DFT results

crystal; symmetry; case; method; remark; mean atomic volume [Å^3/atom]; experiment
hexagonal-diamond Ge; P63/mmc; +2% uniaxial strain along [11-20]; Tersoff (force field); -; 22.9; unstrained Ge (Fd-3m): volume 22.63 Å³/atom (diffraction)
ScGa2AlO6; R3; -; DFT (PBE); -; 10.2; -
zinc-blende indium monophosphide; -; under biaxial strain of +2.4% in the (110) plane; DFT (LDA); -; 25.5; unstrained InP (F-43m): volume 25.41 Å³/atom (diffraction)
TaMo3C4; Cmmm; -; DFT (PBE); -; 10.6; -
Sn₄S₅Se₃; Cm; -; DFT (PBEsol); -; 24.4; -
Al₃Co₄Si; R3; under biaxial strain of -0.8% in the (0001) plane; DFT (PBEsol); doubtful; 11.3; -
Mg₃SSe₂; I4̄m2; -; SevenNet-0 (machine-learned potential); -; 25.7; -
SnPbS₂; P4/mmm; -; DFT (PBEsol); -; 24.7; -
TiZrS₄; P4/nbm; initially P4/nbm; PET-OMat-S (machine-learned potential); -; 19.8; -
Li2InSi; P63/mmc; at 2 GPa; DFT (PBEsol); -; 18.6; -
BiIn₂Au₃; C2/m; -; PET-OMat-S (machine-learned potential); -; 23.3; -
trimanganese tellurate; R3; -; PET-OMat-S (machine-learned potential); -; 12.2; Mn3TeO6 (R-3): volume 12.11 Å³/atom (293 K, diffraction)
PbBaPBr; Pmm2; -; DFT (PBEsol); -; 42.8; -
tetragonal caesium superoxide; I4/mmm; under biaxial strain of -1% in the (001) plane; DFT (r2SCAN); -; 22.6; unstrained CsO2 (I4/mmm): volume 24.55 Å³/atom (diffraction)
Rb2PbSnIBr5; Pmmm; -; revPBE+D3(BJ); -; 41.9; -
Mg₃Cd₂S₄Te; R3m; -; DFT (PBE); -; 26.1; -
cubic indium mononitride; -; -; r²SCAN+D4; -; 15.5; InN (P63mc): volume 15.39 Å³/atom (diffraction)
TaNbN₂; Imm2; -; DFT (r2SCAN); -; 10.8; -
hcp aluminium; -; -; revPBE+D3(BJ); -; 15.2; Al (Fm-3m): volume 16.41 Å³/atom (diffraction)
Sn₃SiGe₄; R3; under biaxial strain of -1% in the (0001) plane; DFT (PBEsol); -; 22.8; -
C15 Mo₂Zr; Fd3̄m; under biaxial strain of +0.8% in the (001) plane; vdW-DF-cx; -; 18.0; unstrained Mo2Zr (Fd-3m): volume 18.20 Å³/atom (diffraction)
BiRb₆As; P4/mmm; -; DFT (PBE); -; 44.0; -
TiZrBa₂O₆; Fm3̄m; -1% [110] uniaxial strain; AM05; -; 13.5; -
W2CrO9; Cmmm; -; PET-OMat-S (machine-learned potential); -; 15.1; -